EuPd3 (Pm-3m): theory against experiment

Lattice constant a. Calculations give 4.098 Å with DFT-PBEsol. Measurements give 4.1 Å (Cu3Au type) and 4.09 Å.